## La2CdPdO6 [P21/c]
r2SCAN results
energy above the convex hull: 0.0 meV per atom
cohesion energy: 5.34 eV/atom
crystallographic density Dx: 7.26 g/cm3

## PbZrO3 [P4mm]
r2SCAN results
principal component of the electric field gradient at the lead site: -3.05 ×10²¹ V/m²
EFG asymmetry parameter η at the Pb site: 0.00
principal component of the electric field gradient at the zirconium site: -0.25 ×10²¹ V/m²
EFG asymmetry parameter η at the Zr site: 0.00
Zr quadrupolar coupling constant CQ (absolute value): 1.07 MHz
highest ν_NQR(Zr): 0.321 MHz

## La2CoPtN [P4/mmm, No. 123]
r2SCAN results
maximum local spin magnetic moment μ_spin within a sphere: 1.46 μ_B

## LaPdIrO6 [P-31c]
r2SCAN shifted to the HSE06 gap results
calculated energy difference ΔE (absorption onset minus band gap): 0.08 eV
direct absorption edge (α = 10 μm⁻¹): 1.60 eV
589 nm absorption coefficient due to k-conserving transitions: 11 per μm
theoretical maximum power conversion efficiency of a 0.5 μm thick solar cell from direct absorption: 22.0 %

## AuVO4 [Cc, No. 9]
r2SCAN+rVV10 results
rigidity modulus: 13.4 GPa
Young's modulus E: 35.1 GPa
Poisson's ratio (μ): 0.32
crystallographic density Dx: 5.77 g/cm3
hydrostatic bulk modulus: 22.5 GPa
universal anisotropy: 9.4

## ZnInGaSe3S [P1, No. 1]
r2SCAN+rVV10 results
energy above the convex hull: 12 meV per atom
cohesion energy: 3.42 eV/atom
crystallographic density Dx: 4.99 g/cm3

## Ba3CrO5 [I4/mcm]
HSE06 results
calculated lowest direct bandgap: 3.25 eV

## NbVB [I4/mmm, No. 139]
r2SCAN results
mean interband ε″ (800–2500 nm): 37

## C2H4N4S [P2_1/c, No. 14]
r2SCAN+rVV10 results
mean atomic volume: 9.8 Å3/atom
measured: volume = 10.24 Å³/atom (100 K, diffraction)

## TiPt3Zn2 [P4/mmm, No. 123]
r2SCAN results
mean Ti Bader volume: 9.5 Å³
mean Pt Bader volume: 19.1 Å³
mean Zn Bader volume: 10.3 Å³

## C16H18O2 [C2/c, No. 15]
r2SCAN+rVV10 results
mean atomic volume: 8.8 Å3/atom

## Mn2InC [P6_3/mmc, No. 194]
r2SCAN results
mean atomic volume: 12.9 Å3/atom

## LaIrSi [P2_13, No. 198]
r2SCAN results
incompressibility: 118 GPa

## magnesium cobalt pyrophosphate [P-1, No. 2]
r2SCAN+U results
shortest P–O bond length: 1.50 Å
shortest Co–O bond length: 2.00 Å
shortest Mg–O bond length: 2.03 Å

## La5YGa6 [Cmmm, No. 65]
r2SCAN results
elastic constant C44: 45.6 GPa
elastic constant C55: 46.3 GPa
elastic constant C66: 17.1 GPa

## Ca2YGa4 [Immm]
r2SCAN results
electronic DOS at the Fermi energy: 0.41 per eV per atom

## Li2C2 [Immm]
HSE06 results
calculated bandgap: 4.73 eV

## Cu2ZrS3 [C2/m]
r2SCAN results
b-axis hole mass mh,b: 0.71 m_0
mh* at 18° from [101]: 2.1 m_0
valence-band hole effective mass at an angle of 32° to c: 12 m_0

## Sr3Ag2Au4 [C2/m, No. 12]
r2SCAN results
mean net atomic charge of Sr from Bader analysis: 1.44 e
mean net atomic charge of Ag from Bader analysis: -0.36 e
mean net atomic charge of Au from Bader analysis: -0.90 e

## Zr5BiP2 [I4/mcm, No. 140]
r2SCAN results
reflectivity at 450 nm: 42 %
reflectivity at 550 nm: 48 %
reflectivity at 633 nm: 52 %
reflectivity at 650 nm: 53 %

## Ba2ZnTcO6 [Fm-3m, No. 225]
HSE06 results
calculated bandgap: 1.39 eV

## Li3Ca2NpS6 [C2/m, No. 12]
r2SCAN results
calculated bandgap: 0.87 eV

## NbCu3 [Pmmn, No. 59]
r2SCAN results
bulk resistivity times mean free path along the axis where the product is largest: 33.1 ×10⁻¹⁶ Ω m²

## K2C6O4Br2·2H2O [P2_1/c, No. 14]
r2SCAN+rVV10 results
shortest H–O bond length: 0.97 Å
shortest C–O bond length: 1.25 Å
shortest C–C distance: 1.39 Å
shortest C–Br bond length: 1.89 Å
shortest K–O bond length: 2.68 Å

## Ni(IO3)2·2H2O [Pbca, No. 61]
r2SCAN+rVV10 results
incompressibility: 29 GPa

## BaAsO3 [P1]
r2SCAN shifted to the HSE06 gap results
refractive index for 589 nm light polarised at an angle of 46° to the a-axis: 1.76
n at 589 nm along the indicatrix axis 38° from the crystallographic c axis: 1.79
index of refraction at 589 nm along a principal axis tilted 47° from b: 1.83

## Sr2AgBi [P4/mmm, No. 123]
r2SCAN+rVV10 results
real part ε1 of the complex permittivity for 633 nm light: -1.2
ε2 at 633 nm: 13

## RbV2(PO4)3 [C2]
r2SCAN+U results
energy above the convex hull: 7 meV per atom
crystallographic density Dx: 3.40 g/cm3

## HfNbZn2 [P4/mmm, No. 123]
r2SCAN results
mean net atomic charge of Hf from Bader analysis: 1.20 e
mean net atomic charge of Nb from Bader analysis: 0.32 e
mean net atomic charge of Zn from Bader analysis: -0.76 e

## cubic nickel diarsenide
r2SCAN results
mean Ni Bader volume: 11.6 Å³
mean As Bader volume: 17.9 Å³

## LaNi2Pt [R-3m]
r2SCAN results
real part ε1 of the complex permittivity for 633 nm light: 1.8
ε2 at 633 nm: 18

## Sr2CrRuO6 [C2/m]
r2SCAN+U results
formation energy: -2.47 eV/atom